Compound  Symmetry  Case  Method  Remark  Result  experimental value
As2BaO8Pt  C2/m, #12  Sn_As defect, on 1 of 6 sublattice sites  BLYP  -  net spin magnetisation per cell 1 Bohr magnetons; maximum local spin moment 0.380 Bohr magnetons  -
Br6IK  C2/m, #12  neutral Br_I defect, 40-atom host supercell  DD-r²SCANH  doubtful: the step to a band edge, which was taken from another method's bands, may not hold here  calculated max. energy gap near EF 3.035 eV; calculated energy gap between occupied and unoccupied states 3.035 eV  -
MgGaSnN3  Cc  neutral Mg-on-Sn antisite, 36-atom cell  r²SCAN  -  average outward relaxation of the first-neighbor shell around the defect 0.024 angstrom; largest host-atom relaxation distance 0.063 angstrom  -
RbZnInAs2  C2/m  (100) surface, 20.2 Å film  HISS  -  electron affinity 3.02 eV  -
GeSn(10-10)  P6_3mc, #186  7.5 Å thick hydrogen-passivated film  HSE06  -  electron affinity 3.54 eV  -
F2NiPt(11-20)  R-3m, #166  8.4 Å slab  HSE06  -  total magnetic moment per atom 0.63 μ_B/atom  -
Ir4Nb5Pd(101)  P4/mmm, #123  5.6 Å slab  r²SCAN+SOC  -  work function Φ 4.20 eV  -
Pt3Ti(100)  I4/mmm, #139  3.9 Å slab  HSE06  -  work function Φ 4.99 eV  Pt3Ti (Pm-3m): work function 5.02 eV (single crystal, (111) face, ultraviolet photoelectron spectroscopy)
Mo2STe3  -  Bi substituting for Te (site 2 of 3) in a sheet, 1 in 18  r²SCAN+D3(BJ)-ATM  doubtful  work function Φ 5.25 eV  -
Co7RuSi8  R3, #146  neutral V_Co defect (site 2 of 3), 32-atom host supercell, chemical potentials taken from the elemental phases  PET-OMat-S (machine-learned potential)  -  formation energy 1.51 eV  -
BaSn3O4  P-62c  -  r²SCAN  -  a 7.704 angstrom; unit-cell edge length c 6.072 angstrom  -
Cu2PdSc2(110)  I4/mmm, #139  11.6 Å slab  r²SCAN+SOC  -  work function Φ 3.79 eV  -
As5Ga4In  I-4m2, #119  neutral V_As defect (site 2 of 3), 30-atom host supercell  r²SCAN  -  average outward relaxation of the first-neighbor shell around the defect -0.167 angstrom; largest host-atom relaxation distance 0.951 angstrom  -
hexagonal TeZn  P6_3mc, #186  Sn_Zn defect, on 1 of 18 sublattice sites  HSE06  -  calculated max. energy gap near EF 1.137 eV; calculated energy gap between occupied and unoccupied states 1.137 eV  TeZn (P63mc): band gap 2.3 eV (nanostructure, micro-photoluminescence of single nanowires at room temperature)
Ga2In2Mg  P4/mbm, #127  -  TM  -  DOS near EF (about ±0.4 eV) 0.446 states/eV per atom  -
AlIn5PSb5  P1, #1  neutral Al_In defect (site 1 of 5), 36-atom host supercell, chemical potentials taken from the elemental phases  PBEsol  -  formation energy -0.23 eV  -